DFT results

formula & symmetry & system & measured & method & remark & result \\
\hline
Pt4Ge & I4/m & (321) surface & - & r2SCAN & perhaps lowered by a distortion & surface energy 1.12 J/m2 \\
Ce6TaN8 & Fm-3m & - & - & r2SCAN & - & calculated band gap 0.00 eV \\
OsIr & P4/mmm & - & - & r2SCAN & - & bulk modulus 401 GPa \\
La2Pd2O7 & Fd-3m & - & - & r2SCAN & - & density 6.90 g/cm³; energy above competing phases -33 meV/atom; cohesive energy 5.29 eV/atom \\
BaCuO2 & Cmcm & - & - & r2SCAN+U & - & largest atomic moment 0.55 μB; magnetisation 0.00 T; lead of parallel spins over the best other order -164 meV per magnetic atom \\
TiWReAu & P4/nmm & - & - & r2SCAN & - & density 16.15 g/cm³; energy above competing phases 104 meV/atom; cohesive energy 6.18 eV/atom; states at Fermi level 0.79 per eV per atom \\
tetragonal CaTiO3 & I4/mcm & (100) surface & - & r2SCAN+rVV10 & - & ionization energy 6.61 eV \\
Li2Pr2Ge3 & Cmcm & - & volume 20.53 Å³/atom (200 K, diffraction) & r2SCAN & - & volume 21.0 Å³/atom \\
TiNbTe4 & Cmcm & - & - & r2SCAN+D4 & - & volume 27.7 Å³/atom \\
TbMg2Ni & Cmcm & H_{i} defect & - & r2SCAN & 4f moments left out & binding energy of one added H atom 0.49 eV; volume that one added H atom takes up 2.6 Å³; change of the cell's net moment with one H atom added 0.00 μB \\
Na3TaS4 & P-421c & (001) surface & - & r2SCAN & - & surface energy 0.28 J/m2 \\
NiP2 & C2/c & - & NiP2 (pyrite, Pa-3): density 4.86 g/cm³ (298 K) & r2SCAN & - & density 4.58 g/cm³; energy above competing phases 51 meV/atom; cohesive energy 4.19 eV/atom; states at Fermi level 0.15 per eV per atom \\
Ba2YO3F & P4/nmm & - & - & HSE06 & - & calculated band gap 4.94 eV \\
TiTaAl6 & P4/mmm & - & - & r2SCAN & - & energy of formation -0.41 eV/atom \\
Tl3AgI4 & Pmmn & - & - & r2SCAN+rVV10 & - & density 6.96 g/cm³; energy above competing phases 26 meV/atom; cohesive energy 2.60 eV/atom \\
Ca7BeZn16Sb16 & P3m1 & - & - & HSEsol & - & density 5.49 g/cm³; energy above competing phases 44 meV/atom \\